First-principles data

Task: estimate the HSE06 result for LaAu2ZnCd in F222.
Answer: DOS near EF (about ±0.4 eV) 0.437 states/eV per atom, frequency of the highest optical mode at Γ in the computed cell 160.9 cm⁻¹ and mixing energy relative to LaAu2Zn2 and LaAu2Cd2 in the I4/mmm structure 16.29 meV/atom

Q: What does PBEsol give for barium zirconate in I4/mcm?
A: The calculated lowest direct bandgap is 3.275 eV.
Experimentally, BaZrO3 (cubic perovskite, Pm-3m) has a smallest direct gap of 4.86 eV (UV-visible transmittance).